DFT results

Ce2ZrO6 (space group P-3m1, trigonal) by DFT (PBE) (remark: doubtful) -> mean electron mass 3.36 m_e
cubic cesium lead bromide by PET-OMAD-S (machine-learned potential) -> lowest optical phonon at the zone centre (negative if imaginary) -26.55 cm⁻¹
HZO (space group P-4m2, tetragonal) by SCAN -> calculated smallest direct gap 4.923 eV
VCrSe2 (space group C2/m, monoclinic), +2% biaxial strain in the (001) plane by DFT (PBE) -> volume 18 Å³/atom
NbAl5 (space group P6322, hexagonal) by PET-MAD-S 1.6 (machine-learned potential) -> energy of formation -0.2 eV/atom
GeSi3 (space group R3m, rhombohedral) by DFT-LDA (remark: without LO-TO splitting) -> top optical phonon 501 cm-1; vs observed: Si0.75Ge0.25 (diamond-type random alloy, Fd-3m): highest zone-centre phonon = 502 cm⁻¹ (film, 300 K, Raman scattering)
TaNb4P5 (space group R-3m, rhombohedral), at 12 GPa by DFT (PBE) -> density of states within about 0.2 eV of the Fermi level 0.698 states/eV per atom
In3NPAs (space group P3m1) by DFT (PBEsol) -> volume 23 Å³/atom
MnSiO4 (space group Cmmm) by HSE06 hybrid DFT (remark: not the ground state) -> net moment 0.5 μB/atom
WAl2 (space group Fm-3m) by DFT (PBE) -> density 6.934 g/cm³, mean distance to the nearest neighbour 2.645 Å, lattice constant a 6.107 Å, mean distance from the W site to its 8 nearest neighbours 2.645 Å
CrWN2 (space group Pmm2, orthorhombic) by DFT (PBEsol) -> longest distance from N to its first shell of neighbours 2.130 Å
VSnSb (space group Fddd, orthorhombic) by DFT (PBE) -> energy of formation -0.1 eV/atom
TaWMoN3 (space group R3, rhombohedral), +0.75% biaxial strain in the (0001) plane by r2SCAN meta-GGA -> lowest optical phonon at the zone centre (negative if imaginary) 147.8 cm⁻¹
Au2In3Sb (space group R3m, rhombohedral), +2% biaxial strain in the (0001) plane, other dimensions held by DFT (PBEsol) (remark: doubtful) -> energy relative to the unstrained cell 9.177 meV/atom
CdScS2Cl (space group P2/m) by DFT (PBE) -> mean electron mass 0.30 m_e
VAlO3 (space group R32), +3% uniaxial strain along [11-20] by DFT (PBEsol) -> density of states within about 0.2 eV of the Fermi level 0.481 states/eV per atom, spin polarisation near the Fermi level 99.98 %, largest spin moment on one atom 1.456 μB, energy relative to the unstrained cell 7.133 meV/atom, uniaxial stress, positive in tension 8.534 GPa
MnNbS4 (space group Amm2), +1.6% biaxial strain in the (100) plane by DFT (PBE) (remark: doubtful) -> density of states within about 0.4 eV of the Fermi level 0.438 states/eV per atom
zirconium diselenide, 2D sheet by HSE06 hybrid DFT -> ionization energy 5.9 eV
Nb2SiC (space group P4/mmm, tetragonal), +2% biaxial strain in the (001) plane by PBE+SOC -> density of states within about 0.2 eV of the Fermi level 0.552 states/eV per atom, mean Fermi velocity 5.416 10⁵ m/s
CuZnO2 (space group P3m1, trigonal) by revPBE -> energy of formation -0.8 eV/atom
PbSnP2 (space group R3m) by DFT-LDA (remark: doubtful: the gap is so narrow that the bands may be inverted) -> hole mass (harmonic mean over directions) 0.373 m_e
LuMnNi4In2 (space group R-3m, rhombohedral), -0.8% biaxial strain in the (0001) plane by PET-OMat-S (machine-learned potential) -> volume 15 Å³/atom
W3MoO12 (space group Pmm2, orthorhombic), +1.6% biaxial strain in the (001) plane, other dimensions held by DFT (PBEsol) (remark: doubtful) -> energy relative to the unstrained cell 11.39 meV/atom
HfVO4 (space group I-4m2, tetragonal), on the lattice of TiVO4 by DFT (PBE) -> mean distance to the nearest neighbour 1.908 Å, mean distance from the Hf site to its 6 nearest neighbours 2.017 Å
La2ScAlO6 (space group R-3, rhombohedral), -0.5% uniaxial strain along [1-100] by DFT (PBEsol) -> lattice constant c 13.46 Å, density 6.216 g/cm³, mean distance to the nearest neighbour 2.019 Å, shortest distance from La to its first shell of neighbours 2.371 Å, longest distance from La to its first shell of neighbours 2.489 Å, mean transverse strain 0.266 %
α-potassium hydrogen difluoride (space group I4/mcm, tetragonal), +1.5% uniaxial strain along [110], other dimensions held by DFT-LDA -> energy relative to the unstrained cell 0.659 meV/atom, uniaxial stress, positive in tension 1.122 GPa
spinel cadmium indate (space group Fd-3m, cubic) by r2SCAN+D3(BJ) -> calculated band gap 1.4 eV
ZnPtSe2 (space group P-3m1, trigonal) by DFT (PBE) -> volume 20 Å³/atom
Ba2CdGe2O7 (space group P-421m, tetragonal) by r2SCAN meta-GGA -> volume 17 Å³/atom
Ag2ZnO2 (space group P21/c, monoclinic), +1% biaxial strain in the (100) plane by DFT (PBE) -> energy relative to the unstrained cell 0.909 meV/atom, mean in-plane stress, positive in tension 1.040 GPa
Hg3S2Se (space group Cm, monoclinic) by Stillinger-Weber (force field) (remark: without LO-TO splitting) -> top optical phonon 342 cm-1
MgVPBr (space group P4/mmm, tetragonal) by DFT (PBE) -> volume 19 Å³/atom